1. fcc Ca(110) slab (Fm-3m), 17.4 Å thick layer: DFT (PBEsol) average DOS within approximately ±0.2 eV of the Fermi level 1.368 states/eV per atom
2. orthorhombic Bi<sub>2</sub>Ca<sub>2</sub>OSr<sub>2</sub> (Imm2): PET-OMat-S (machine-learned potential) volume per atom 30.1 Å³ per atom
3. hexagonal AgBaBi (P6<sub>3</sub>/mmc), neutral vacancy on the silver sublattice, 24-atom host supercell, chemical potentials taken from the elemental phases: DFT (PBE) (remark: doubtful: it includes the strain energy of another functional's geometry) energy of formation 0.43 eV
4. tetragonal CuO (P4<sub>2</sub>/mmc), substitutional indium on the copper site, 1 in every 16 substituted: MACE-MPA-0 (machine-learned potential) energy of substitution -0.96 eV
5. alpha-PbO2-type GeO<sub>2</sub>, neutral hydrogen at an interstitial site, 24-site supercell, μ_Ge at the Ge-rich limit: DFT (PBEsol) energy of formation 1.25 eV
6. WCr2P3 (P-6m2), Fe substituting for Cr, 1 in 8: PET-OMat-S (machine-learned potential) energy of substitution 0.51 eV
7. rhombohedral CaO<sub>2</sub>Zn(11-20) slab (R-3m), 6.4 Å thick layer: BLYP+D3 (remark: doubtful: it includes the strain energy of another functional's geometry) specific surface energy 1.78 J m⁻²
8. trigonal AlIn<sub>5</sub>N<sub>6</sub> (P3m1), substitutional tin on the indium site (site 4 of 5), doped with 20% tin: DFT (PBEsol) length of lattice vector a 3.470 Å, unit-cell parameter c 17.00 Å, average of the 4 shortest interatomic distances from the doping site 2.133 Å, volumetric strain based on volume per atom 1.332 %
9. 3R-MoS<sub>2</sub> (R3m), 2D form, 4-layer: PBE+D3(BJ) (remark: doubtful) ionisation energy 5.06 eV; vs expt.: MoS2 (2H monolayer, P63/mmc): ionisation energy = 6.02 eV (monolayer, UPS)
10. rhombohedral CHfNZr (R3m), neutral hydrogen at an interstitial site, cell size N<sub>atoms</sub> = 28: DFT (PBEsol) average DOS within approximately ±0.4 eV of the Fermi level 0.231 states/eV per atom
11. Ti6GaAl5 (C2/m), (001) surface, 17.8 Å film: PW91 average DOS within approximately ±0.2 eV of the Fermi level 0.916 states/eV per atom
12. cubic ordered Sn<sub>0.75</sub>Si<sub>0.25</sub>C (P-43m), substitutional phosphorus on the tin site, 1 in every 12 substituted: r2SCAN+D3(BJ) (remark: doubtful: the moment doesn't fit the electron count, so bands are partly filled on this k-mesh) total spin moment per cell 0.619 Bohr magnetons, largest on-site spin moment 0.036 Bohr magnetons
13. cubic IrPd<sub>3</sub> (Pm-3m): DFT (PBEsol) ΔE<sub>mix</sub> vs. Fm-3m Pd and Fm-3m Ir 129.7 meV/atom, ν<sub>H</sub> 0.327, longitudinal wave velocity of the polycrystalline aggregate 5.066 km s⁻¹, aggregate shear-wave velocity V<sub>S</sub> 2.567 km s⁻¹, Debye temperature from elastic constants 352.6 K
14. tetragonal O<sub>2</sub>Zr(100) slab, 5.4 Å thick layer: DFT (PBEsol) E<sub>vac</sub> − E<sub>CBM</sub> 2.37 eV; vs expt.: O2Zr (phase not stated): electron affinity = 2.07 eV
15. cubic LiMg<sub>2</sub>Pt(110) slab (Fm-3m), 4.5 Å thick layer: WC average DOS within approximately ±0.2 eV of the Fermi level 0.541 states/eV per atom
16. M'-LuO<sub>4</sub>Ta (P2/c): HSE06 hybrid DFT calculated bandgap energy 5.68 eV